{"compound": "HfMoCN", "space_group": "R3m", "method": "PET-MAD-S 1.6 (machine-learned potential)", "bulk modulus B_0 [GPa]": 267}
{"compound": "Li2AsBiO6", "space_group": "#146", "method": "DFT (PBEsol)", "ΔH_f [eV/atom]": -1.47}
{"compound": "Li2GeWO6", "space_group": "R-3", "system": "+3.6% biaxial strain in the (10-10) plane, other dimensions held", "method": "DFT (PBE)", "average nearest-neighbor distance [Å]": 1.961, "minimum first-shell distance around O [Å]": 1.917, "longest center-to-vertex distance in the O coordination polyhedron [Å]": 2.091}
{"compound": "Al3As2Sb", "space_group": "#156", "method": "DFT-LDA", "calculated minimum direct band gap [eV]": 0.846}
{"compound": "Ge8SiC", "space_group": "#44", "system": "sheared by +2.25% between the [100] and [010] axes", "method": "r²SCAN+rVV10", "electronic density of states near the Fermi level (within about 0.2 eV) [states/eV per atom]": 0.053, "total energy per atom referenced to zero strain [meV per atom]": 1.455, "shear stress [GPa]": 1.033}
{"compound": "manganese disulfide", "space_group": "#227", "method": "PET-OMat-S (machine-learned potential)", "cell volume per atom [Å3/atom]": 18.4, "experimental value": "MnS2 (Pa-3): volume = 18.76 Å³/atom (diffraction)"}
{"compound": "antiferrodistortive europium titanium oxide", "method": "CHGNet 0.3.0 (machine-learned potential)", "cell volume per atom [Å3/atom]": 12.1, "experimental value": "EuTiO3 (Pm-3m): volume = 11.91 Å³/atom (diffraction)"}
{"compound": "NbZrO4", "space_group": "#115", "system": "+2.4% (001) biaxial strain", "method": "SevenNet-0 (machine-learned potential)", "total energy per atom referenced to zero strain [meV per atom]": 16.83, "average in-plane stress (tensile positive) [GPa]": 9.744}
{"compound": "rock-salt VC", "space_group": "Fm-3m", "method": "DFT (PBE)", "cell volume per atom [Å3/atom]": 9.1, "experimental value": "volume = 9.14 Å³/atom (diffraction)"}
{"compound": "LuSi2TaO8", "space_group": "#82", "method": "DFT (PBE)", "calculated minimum direct band gap [eV]": 3.495}
{"compound": "Sr2HfPbO6", "space_group": "#25", "method": "DFT-LDA", "remark": "doubtful: it includes the strain energy of another functional's geometry", "ΔH_f [eV/atom]": -2.81}
{"compound": "ordered Mg0.8Hg0.2O", "space_group": "#71", "method": "DFT-LDA", "Voigt–Reuss–Hill shear modulus [GPa]": 78.91, "Hill-averaged Young's modulus [GPa]": 204.0, "ν_VRH": 0.293, "polycrystalline longitudinal elastic wave velocity v_l [km/s]": 6.611, "isotropic aggregate V_S [km/s]": 3.579}
{"compound": "Fe4TeSO12", "space_group": "#65", "method": "DFT (PBEsol)", "mass per unit volume [g/cm3]": 5.660, "average nearest-neighbor distance [Å]": 1.810, "unit-cell edge length a [Å]": 6.190, "lattice parameter b [Å]": 6.392, "lattice constant c [Å]": 8.527, "mean bond length between the S site and its 6 nearest neighbours [Å]": 1.695}
{"compound": "K2PbCuCl6", "space_group": "Fm-3m", "system": "at 0.5 GPa", "method": "r2SCAN meta-GGA", "cell volume per atom [Å3/atom]": 27.1}
{"compound": "ordered Sn0.125Si0.875", "space_group": "#38", "method": "DFT (PBEsol)", "elastic Debye temperature θ_D [K]": 494.1}
{"compound": "BaSrRu2O6", "space_group": "P4/mmm", "system": "+2% uniaxial strain along [110]", "method": "DFT (PBE)", "electronic density of states near the Fermi level (within about 0.2 eV) [states/eV per atom]": 0.467, "spin polarization ratio near the Fermi energy [%]": -3.87, "maximum local spin moment [μB]": 1.014, "total energy per atom referenced to zero strain [meV per atom]": 3.274, "uniaxial tensile stress (negative in compression) [GPa]": 4.111}